Computed values

Al1 As3 B1 Ga1 (P3m1), at 5 GPa | HSE06 | theoretical band gap: 1.23 eV
ordered Ge0.125Si0.875C (P-4m2) | r2SCAN (remark: without LO-TO splitting) | top optical phonon: 957 cm⁻¹
Au1 Ga1 S2 (R-3m) | PBEsol (remark: doubtful) | mean lattice thermal conductivity at 300 K: 5.671 W/(m K) | lattice thermal conductivity along the c axis at 300 K: 9.153 W/(m K) | mean lattice thermal conductivity at 300 K with a single isotope of each element: 5.694 W/(m K)
Cu1 P3 Pb2 (Imm2) | PET-OMAD-S (machine-learned potential) | energy of formation: 0.19 eV per atom
Sn4ZnPbS2Te4 (Cm) | PBEsol (remark: doubtful) | mean electronic relative permittivity: 22.80 | long-wavelength refractive index (mean over directions): 4.775
YCo2BSi (I4mm) | LDA | density of states within about 0.2 eV of the Fermi level: 0.421 states/eV per atom
Sc5Al2N7 (R-3m), +1.5% biaxial strain in the (0001) plane | r2SCAN | lowest optical phonon at the zone centre (negative if imaginary): 91.02 cm⁻¹ | mean lattice thermal conductivity at 300 K: 13.18 W/(m K) | lattice thermal conductivity across the c axis at 300 K: 12.68 W/(m K) | lattice thermal conductivity along the c axis at 300 K: 14.19 W/(m K) | mean lattice thermal conductivity at 300 K with a single isotope of each element: 13.19 W/(m K)
ordered Cs0.5K0.5AgTe (P-3m1), constrained to the CsKNa2Te2 lattice | r2SCAN (remark: doubtful) | mean electronic relative permittivity: 6.087 | long-wavelength refractive index (mean over directions): 2.467
Bi1 I1 Na2 O6 (Fm-3m) | MACE-MPA-0 (machine-learned potential) | energy of formation: -1.16 eV per atom
Pd1 Sn1 Zr1 (F-43m), +2% (111) biaxial strain, out-of-plane dimension fixed | PBEsol | energy relative to the unstrained cell: 14.79 meV/atom | mean in-plane stress, positive in tension: 5.620 GPa
Ge1 Se3 Sn2 (P3m1), +1.6% (11-20) biaxial strain, out-of-plane dimension fixed | SOGGA11 (remark: doubtful) | energy relative to the unstrained cell: 5.514 meV/atom | mean in-plane stress, positive in tension: 2.451 GPa
Cr1 V4 (I4/m) | RPA@r2SCAN | energy of formation: -0.03 eV per atom
half-Heusler TiIrSb (F-43m), +2.4% uniaxial strain along [110] | r2SCAN | density: 10.29 g/cm³ | mean distance to the nearest neighbour: 2.645 Å | shortest distance from Ti to its first shell of neighbours: 2.639 Å | longest distance from Ti to its first shell of neighbours: 2.695 Å | mean transverse strain: -0.712 %
Ag1 As1 O3 (C2/m) | HISS | mean electron mass: 0.35 electron masses
Mo2 Ta3 (I4/mmm) | HSEsol | volume: 16.5 Å³ per atom
Ca3 O7 Sn2 (Cmmm) | HSE06 | theoretical smallest direct gap: 3.803 eV
copper metasilicate (Pmma) | PET-OMat-S+D3(BJ) (machine-learned potential) (remark: not the ground state; without LO-TO splitting) | top optical phonon: 958 cm⁻¹
ordered Hf0.5Ti0.5Al (Cmmm) | r2SCAN | lattice constant a: 5.790 Å | lattice constant b: 5.796 Å | lattice constant c: 4.138 Å | density: 6.704 g/cm³ | mean distance to the nearest neighbour: 2.895 Å | mean distance from Hf to its 12 nearest neighbours: 2.906 Å
Ir1 K1 S2 (R3m), +3% uniaxial strain parallel to [0001] | PBEsol+SOC | lowest optical phonon at the zone centre (negative if imaginary): 95.05 cm⁻¹
ordered LiTe0.25S0.75 (P1) | evGW0@r2SCAN | theoretical band gap: 3.20 eV
Se1 Si1 Th1 (I4/mmm), [110], [001] shear strain component = +4.5% | PET-MAD-S 1.6 (machine-learned potential) | energy relative to the unstrained cell: 9.806 meV/atom | shear stress: 2.919 GPa
Ni5 Re1 (Cmmm) | PBEsol | energy of formation: 0.00 eV per atom
InAl3Sb4 (I-42m), +1% biaxial strain in the (100) plane | PBEsol | volume: 30.7 Å³ per atom
Cd1 Hf1 Ta1 (P4/nmm) | PBEsol | theoretical band gap: 0.00 eV
Hf2 N4 Ta1 Zr1 (P2/m), constrained to the ZrTi2TaN4 lattice | PBEsol | density of states within about 0.2 eV of the Fermi level: 0.306 states/eV per atom
VCr2 (Fd-3m) | HISS | volume: 11.9 Å³ per atom
MgCd2STe2 (C2) | PBEsol | lattice constant a: 7.319 Å | lattice constant b: 4.430 Å | lattice constant c: 9.995 Å | density: 5.497 g/cm³ | mean distance to the nearest neighbour: 2.684 Å | β of the conventional cell: 90.23 °
B4 Nb3 (Immm) | r2SCAN | density of states within about 0.2 eV of the Fermi level: 0.283 states/eV per atom
antimony (C2/m) | r2SCAN+D3(BJ) | volume: 30.6 Å³ per atom [experiment: Sb (R-3m): volume = 29.99 Å³/atom (78 K, diffraction)]
Cu1 Hf1 Si2 (P4/nmm), (001) biaxial strain, ε = -1.2% | HSE06 | volume: 15.0 Å³ per atom
Al1 Mg6 Zn1 (Amm2) | r2SCAN | volume: 20.3 Å³ per atom
Hf2 Rh1 (I4/mcm) | r2SCAN | volume: 19.4 Å³ per atom